Simulation summary

Ca2AlTiSi2O9F [No. 1] / DFT-r2SCAN / rms displacement u_rms of Ti along [100] at T = 298 K 0.063 Å / r.m.s. amplitude of vibration of titanium parallel to the b axis at 298 K 0.061 Å / root mean square atomic displacement (Ti, ∥ c, 298 K) 0.058 Å / rms displacement u_rms of Si along [100] at T = 298 K 0.057 Å / r.m.s. amplitude of vibration of silicon parallel to the b axis at 298 K 0.055 Å / root mean square atomic displacement (Si, ∥ c, 298 K) 0.065 Å
trirutile CoSb2O6 / r²SCAN+U / pressure coefficient of the highest-frequency mode 6.1 cm-1/GPa / γ_i of the highest-frequency mode 1.51 / γ_min for phonon modes with ω ≥ 50 cm-1 -5.6 / B_0 196 GPa
alpha-BiBr / r²SCAN+rVV10 / per-axis rms displacement of Bi atoms from equilibrium at 0 K 0.039 Å / per-axis rms displacement of Br atoms from equilibrium at 0 K 0.054 Å
Bi6HfO8(PO4)2 [No. 5], hole carriers / HSE06 with spin–orbit coupling / thermopower at 600 K for a doping level of 1e+18 cm⁻³ 760 uV/K / thermopower at 600 K for a doping level of 1e+19 cm⁻³ 561 uV/K / thermopower at 600 K for a doping level of 1e+20 cm⁻³ 363 uV/K / thermopower at 600 K for a doping level of 1e+21 cm⁻³ 169 uV/K
K2CuBr3 [No. 62] / r²SCAN+rVV10 / energy above the convex hull 3 meV/atom / E_coh 3.17 eV atom⁻¹ / theoretical density 3.65 g/cm^3
AgCoRhF6 [No. 149], temperature: 300 K / r²SCAN+U / median heat-carrier MFP 8.4 nm / median group velocity of heat-carrying phonons 1.7 km/s / median phonon scattering time for heat-carrying modes 4.5 ps
Rb4La3CeSe8 [R-3m], at 300 K / r²SCAN+rVV10 / cubic anharmonic force as a percentage of the harmonic force at classical thermal displacements 20 / percentage contribution of four-phonon processes to the scattering of heat-carrying phonons 10
AgGeNbO5 [No. 15], hole carriers / HSE06 with spin–orbit coupling (remark: The holes are so heavy that they may hop rather than move in bands, which the calculation assumes) / thermopower at 300 K for a doping level of 1e+18 cm⁻³ 757 uV/K / thermopower at 300 K for a doping level of 1e+19 cm⁻³ 559 uV/K / thermopower at 300 K for a doping level of 1e+20 cm⁻³ 361 uV/K / thermopower at 300 K for a doping level of 1e+21 cm⁻³ 164 uV/K
ordered In0.25Al0.75As [No. 215], mobile electrons / r²SCAN with spin–orbit coupling / thermopower at 900 K for a doping level of 1e+18 cm⁻³ -657 uV/K / thermopower at 900 K for a doping level of 1e+19 cm⁻³ -460 uV/K / thermopower at 900 K for a doping level of 1e+20 cm⁻³ -269 uV/K / thermopower at 900 K for a doping level of 1e+21 cm⁻³ -117 uV/K
Sr3P2S8 [R-3c] / r²SCAN+rVV10 / energy above the convex hull 0.0 meV/atom / E_coh 4.32 eV atom⁻¹ / theoretical density 2.87 g/cm^3
Ir [No. 194] / DFT-r2SCAN / electron–phonon mass-enhancement parameter λ 0.49 / proportion of the total e-ph coupling strength λ carried by the three lowest-lying branches 29 % / SC transition temperature (Tc) 1.2 K / T_c (anisotropic) 1.3 K / McMillan T_c 1.3 K / T_c^AD 1.4 K; vs experimental value: Ir (Fm-3m): electron–phonon coupling constant 0.34 (by McMillan's formula, inverted McMillan formula from Tc and the Debye temperature); Ir (fcc, Fm-3m): superconducting temperature 0.11 K
BiIn3S6 [No. 11] / r²SCAN with spin–orbit coupling / Seebeck coefficient at zero doping and 900 K with 1/τ(E) ∝ DOS(E) -594 uV/K